Calculations on orthorhombic Pb3HfSn2O9 [Cmmm, no. 65] with SevenNet-0 (machine-learned potential) yield a mean atomic volume of 14 Å3/atom.

Calculations on InN (+2% biaxial strain in the (10-10) plane) with SevenNet-l3i5+D3(BJ) (machine-learned potential) yield a mean atomic volume of 16 Å3/atom. When unstrained InN (P63mc) is measured, the volume is 15.39 Å³/atom (diffraction).

Calculations on cubic CaTa2O6 [Fm-3m, no. 225] with r²SCAN yield a mean atomic volume of 14 Å3/atom. In experiments on CaTa2O6 (Pnma), the volume is 12.41 Å³/atom (diffraction).

With PBEsol, we obtain for tetragonal BaSrNb2O6 [P4/mmm, no. 123] (-0.75% biaxial strain in the (001) plane) a mean atomic volume of 13 Å3/atom.

Calculations on trigonal NiAl2 [P-3m1, no. 164] (+0.5% biaxial strain in the (0001) plane) with MS2 yield a mean atomic volume of 14 Å3/atom.

Calculations on ScPb2SbO6 [Imm2] (-2.4% biaxial strain in the (100) plane) with LDA yield a mean atomic volume of 13 Å3/atom.

Calculations on SiZr2GeO8 [Pmm2] (at 1 GPa) with SevenNet-l3i5+D3(BJ) (machine-learned potential) yield a mean atomic volume of 10 Å3/atom.

Calculations on tetragonal BiNbO4 [I-4m2, no. 119] (at 5 GPa) with PBE yield a mean atomic volume of 16 Å3/atom. When BiNbO4 (P-1) at ambient pressure is measured, the volume is 13.55 Å³/atom (diffraction).

Calculations on orthorhombic TaTiRu2Rh2Co2 [Pmmm, no. 47] with PET-OMAD-S (machine-learned potential) yield a mean atomic volume of 13 Å3/atom.

With PBEsol, we obtain for tetragonal RbZn2AsSe [I-4m2, no. 119] a mean atomic volume of 28 Å3/atom.

Calculations on orthorhombic InS (at 1 GPa) with SevenNet-0 (machine-learned potential) yield a mean atomic volume of 25 Å3/atom. When InS (Pnnm) at ambient pressure is measured, the volume is 23.29 Å³/atom (diffraction).

Calculations on KTaS3 [R3c] with r²SCAN yield a mean atomic volume of 23 Å3/atom.

Calculations on 1T-TaSe2 [P-3m1] (-3% biaxial strain in the (0001) plane) with PBE+D3(BJ) yield a mean atomic volume of 20 Å3/atom. Experiment gives unstrained TaSe2 (P63/mmc) a volume of 21.67 Å³/atom (diffraction).

Calculations on C15 LaNi2 [Fd-3m] (-1.5% biaxial strain in the (001) plane) with PET-OMAD-S (machine-learned potential) yield a mean atomic volume of 16 Å3/atom. As measured, unstrained LaNi2 (Fd-3m) has a volume of 16.80 Å³/atom (diffraction).

With PET-OMat-S (machine-learned potential), we obtain for monoclinic CaTiCd4Sb4 [P2/m, no. 10] (-1.2% uniaxial strain along [010]) a mean atomic volume of 28 Å3/atom.

Calculations on monoclinic Ag3Cu5O4 [C2, no. 5] with r²SCAN yield a mean atomic volume of 15 Å3/atom.

Calculations on tetragonal AgLi3H8N4 [I-4, no. 82] (+3% biaxial strain in the (001) plane) with PBEsol yield a mean atomic volume of 9 Å3/atom.

With PBE+D3, we obtain for trigonal GaAlN2 [P3m1, no. 156] a mean atomic volume of 11 Å3/atom.

Calculations on tetragonal LaAuCoGe2 [I-4m2, no. 119] with PET-OMat-S (machine-learned potential) yield a mean atomic volume of 19 Å3/atom.

Calculations on orthorhombic SiGe [Imm2, no. 44] with SevenNet-0 (machine-learned potential) yield a mean atomic volume of 22 Å3/atom.

Calculations on orthorhombic Hf2ZrTi2N5 [Imm2, no. 44] with MACE-MPA-0 (machine-learned potential) yield a mean atomic volume of 11 Å3/atom.

Calculations on tetragonal TeMoO6 [P4/mbm, no. 127] with CHGNet 0.3.0 (machine-learned potential) yield a mean atomic volume of 14 Å3/atom.

With vdW-DF-C09, we obtain for Heusler TiCo2Sn a mean atomic volume of 14 Å3/atom. As measured, it has a volume of 13.96 Å³/atom (diffraction).

Calculations on orthorhombic PbSnO3 [Amm2, no. 38] with MACE-MPA-0 (machine-learned potential) yield a mean atomic volume of 14 Å3/atom. When PbSnO3 (Fd-3m) is measured, the volume is 15.39 Å³/atom (diffraction).